Simulation summary

| crystal | symmetry | system | method | remark | result | lab value |
|---|---|---|---|---|---|---|
| hexagonal MgYbGa<sub>4</sub> | P-6m2 | point defect Sr<sub>Yb</sub>, 1 in 6 | r2SCAN-L | doubtful | density of states N(E) averaged over approximately E<sub>F</sub> ± 0.4 eV 0.195 states/eV per atom | - |
| hexagonal MnPdCo<sub>6</sub> | P-6m2 | - | OFR2 | - | net magnetization 1.74 μB per atom | - |
| orthorhombic BaCu<sub>2</sub>Al<sub>3</sub> | Cmcm | point defect Va<sub>Cu</sub>[0], 24-atom cell | r2SCAN+SOC | - | density of states N(E) averaged over approximately E<sub>F</sub> ± 0.4 eV 0.309 states/eV per atom | - |
| tetragonal SrCaMo<sub>2</sub>O<sub>8</sub> | I-4m2 | point defect Sr<sub>i</sub>[0], 36-atom cell | r2SCAN meta-GGA | - | largest atomic shift in the host crystal 2.787 Å | - |
| HfAuN | - | (010) surface slab, about 10 Å thick (on the ordered crystal's own axes), with Ag for the outermost Au | HISS | - | WF 3.43 eV | - |
| monoclinic Ag<sub>2</sub>InGaSe<sub>2</sub>Te<sub>2</sub> | C2 | point defect Bi<sub>Se</sub>, 1 in 8 | r2SCAN meta-GGA | - | net μ<sub>spin</sub> per cell 1 Bohr magnetons; maximum site-projected spin moment 0.257 Bohr magnetons | - |
| orthorhombic Sc<sub>2</sub>S<sub>2</sub>BrI | Pmm2 | 2D slab, 1 layer | r2SCAN+D3(BJ) | - | computed lowest direct bandgap 2.229 eV | - |
| (100) monoclinic Fe<sub>2</sub>Ir surface | C2/m | 12.5 Å film | BEEF-vdW | doubtful: it includes the strain energy of another functional's geometry | surface energy σ 2.61 J/m^2 | - |
| Mg2FeGa3 | P63/mmc | - | MACE-MPA-0 (machine-learned potential) | - | lowest zone-center optical phonon frequency (negative if imaginary) 42.72 cm^-1 | - |
| YGaAl2 | P4/mmm | In substituting for Al, 1 in 16 | r2SCAN+rVV10 | - | ΔE<sub>sub</sub> 0.03 eV | - |
| MnFeCo2Ni6 | P21/m | - | r2SCAN meta-GGA | - | cell volume per atom 11.0 Å^3/atom | - |
| tetragonal HfRh<sub>4</sub>Zn<sub>2</sub>Ga | P4/mmm | point defect Hf<sub>Rh</sub>[0], 32-atom cell, from the pure elements | GGA-PBEsol | - | E<sub>form</sub> 2.10 eV | - |
| L12 Fe<sub>3</sub>Ga | - | - | r2SCAN+SOC | - | density of states N(E) averaged over approximately E<sub>F</sub> ± 0.4 eV 0.462 states/eV per atom; maximum site-projected spin moment 2.553 Bohr magnetons; largest orbital moment magnitude on any atom 0.048 Bohr magnetons | Fe3Ga (Fm-3m): ordered moment = 1.7 μB (for Fe) |
| rhombohedral Al₆Ge₅ | R-3c, no. 167 | chlorine dopant on an aluminum site, site fraction 1/24 | r2SCAN meta-GGA | - | lattice constant a 11.51 Å; unit-cell parameter c 11.69 Å; ⟨d<sub>NN</sub>⟩ (dopant site, 5-fold coordination) 2.911 Å; relative change in volume per atom 1.156 % | - |
| Nb4VSn2 | R-3m | (10-11) surface, 8.0 Å film | DFT-LDA | - | net magnetization 0.04 μB per atom | - |
| monoclinic Zr<sub>6</sub>NbMoC<sub>8</sub> | C2/m | point defect Nb<sub>Zr</sub>[0] (site 3 of 3), 48-atom cell | GGA-PBEsol | - | density of states N(E) averaged over approximately E<sub>F</sub> ± 0.4 eV 0.267 states/eV per atom | - |